Simulation summary

Calculations on GaIn2Y2N5 (#166) (using the Sc2In2GaN5 cell parameters) with HSE yield a computed band gap of 2.7 eV.
Calculations on LiCd2GaTe4 (I-42m) (at 6 GPa) with N12 yield a mean electronic relative permittivity of 7.785, a long-wavelength refractive index (mean over directions) of 2.790 and a birefringence (extraordinary less ordinary index) of 0.045.
Calculations on Ga2ZnGeN4 (#121) with AK13 yield a computed smallest direct gap of 2.379 eV. Experimentally, Ga2ZnGeN4 (alloy, P63mc) has a band gap of 3.02 eV.
Calculations on SnPdS4 (#12) with r2SCAN+D3(BJ) (remark: without LO-TO splitting) yield a highest zone-center phonon of 342 cm-1.
With LDA, we obtain for NaPbIrH6 (F-43m) (remark: doubtful) a hole mass (harmonic mean over directions) of 2.094 m_e.
With Stillinger-Weber (force field), we obtain for zinc blende mercury selenide (uniaxial [111] strain of -1%) a volume of 28 Å³/atom. Measurements on unstrained HgSe (F-43m) find a volume of 27.98 Å³/atom (diffraction).
With r²SCAN, we obtain for α-tellurium dioxide (+2.4% [100] uniaxial strain, lateral dimensions fixed) a mean distance to the nearest neighbour of 1.882 Å, a shortest distance from O to its first shell of neighbours of 1.882 Å and a longest distance from O to its first shell of neighbours of 2.137 Å.
Calculations on Mo6AlGe (Pm-3) with HISS yield a volume of 15 Å³/atom.